Formula, Space group, Method, Cell volume per atom [Å³ per atom], experiment
delta-AuSn, P63/mmc, DFT-LDA, 22.0, volume 22.35 Å³/atom (diffraction)
SiC (silicon carbide), R-3m, DFT-LDA, 10.7, SiC (R3m): volume 10.36 Å³/atom (diffraction)
Li4Zn3CdAs4, P-43m, GGA-PBE, 18.6, -
AuInSn, Amm2, GGA-PBEsol, 24.0, -
Sc2CSe, R3m, PET-OMAD-S (machine-learned potential), 20.6, -
GeSn2N4, I-42d, DFT-LDA, 13.0, -
Mg2SO, P4/mmm, revTPSS, 14.0, -
Ti2N2O, Cmc21, MACE-MPA-0 (machine-learned potential), 16.9, -
InGaSe3, R3m, PBE+D3(BJ), 25.4, -
CdI2-type titanium ditelluride, -, PBE+D3(BJ), 25.1, volume 26.76 Å³/atom (diffraction)
matlockite-type BaFI, P4/nmm, GGA-PBEsol, 28.0, volume 28.74 Å³/atom (diffraction)
ZrSSe, C2/m, PET-MAD-S 1.6+D3(BJ) (machine-learned potential), 24.3, -
γ-MoC, P-6m2, GGA-PBEsol, 10.1, -
Li2CuW2O8, P-1, GGA-PBE, 11.3, volume 10.64 Å³/atom (diffraction)
WZr3Se8, Pmm2, rev-vdW-DF2, 23.8, -
thiogallate-type cadmium thioaluminate, -, GGA-PBEsol, 22.1, volume 22.82 Å³/atom (diffraction)